Calculations on Mo₃Bi in Pm-3n with WC yield an E_f of 0.5 eV per atom. With BEEF-vdW, we obtain for Zr₂TiNbGe₂ in P-4m2 (remark: doubtful: it includes the strain energy of another functional's geometry) an E_f of -0.7 eV per atom. With MACE-MPA-0 (machine-learned potential), we obtain for CaAlNO in Pmc2₁ an E_f of -2.1 eV per atom. Calculations on Ga₃Al₂P₄As in R3m with optB88-vdW (remark: doubtful: it includes the strain energy of another functional's geometry) yield an E_f of -0.5 eV per atom. Calculations on Cs₄BeBi₂ in R-3m with PET-OMat-S+D3(BJ) (machine-learned potential) yield an E_f of -0.2 eV per atom. With DFT (LDA), we obtain for HfPt in P4/nmm (remark: doubtful: it includes the strain energy of another functional's geometry) an E_f of -0.9 eV per atom. Measurements on HfPt (Cmcm) find a formation enthalpy of -226 kJ/mol (experimental value quoted from Gachon et al.). Calculations on Pd₄SiGe in Imma with r²SCAN+SOC yield an E_f of -0.5 eV per atom. With PET-OMat-S (machine-learned potential), we obtain for MnFe₃Au₂C₂ in Pm an E_f of 0.0 eV per atom. With vdW-DF3-opt1, we obtain for CdZn₄SSe₄ in R3m an E_f of -0.7 eV per atom. Calculations on TaRh in Pmma with WC yield an E_f of -0.5 eV per atom. With DFT (PBEsol), we obtain for BaCaMg₂ in P4/mmm an E_f of 0.0 eV per atom. With DFT (PBEsol), we obtain for PdCu2Al3 in P4/mmm an E_f of -0.4 eV per atom. With hybrid DFT (HSE06), we obtain for HfSi₂GeS₈ in Cmm2 an E_f of -0.5 eV per atom. With mBEEF, we obtain for YHfNO₂ in I2₁2₁2₁ an E_f of -3.1 eV per atom. With PET-OMat-S (machine-learned potential), we obtain for K₂BaS₂ in I4/mmm an E_f of -1.2 eV per atom. Calculations on TaCu₂ in P6₃/mmc with DFT (r2SCAN) yield an E_f of 0.2 eV per atom. With vdW-DF-cx, we obtain for Hf₂Zr₂Se₅Te₃ in Pm (remark: doubtful: it includes the strain energy of another functional's geometry) an E_f of -1.2 eV per atom. With hybrid DFT (HSE06), we obtain for Ta₃Sn₂PbSe₆ in P-62m an E_f of -0.7 eV per atom. With rMS-RPBEl, we obtain for SnPt₂S₂Te₂Se₂ in Cm (remark: doubtful: it includes the strain energy of another functional's geometry) an E_f of -0.3 eV per atom. Calculations on HfTiPdCu in P4mm with DFT (r2SCAN) yield an E_f of -0.4 eV per atom. With SG4, we obtain for NaBa₄B₃N₆ in Im-3m an E_f of -1.0 eV per atom. With rev-vdW-DF2, we obtain for HfTaSe₂Te₂ in P2/m an E_f of -0.8 eV per atom. Calculations on Sn₄Te₅Se₃ in P3m1 with BEEF-vdW yield an E_f of -0.1 eV per atom. Calculations on MgHg₃O₄ in Cmcm with MACE-MPA-0 (machine-learned potential) (remark: doubtful: it relaxed to a cell whose proportions differ from the given one's by over 8%) yield an E_f of -0.9 eV per atom.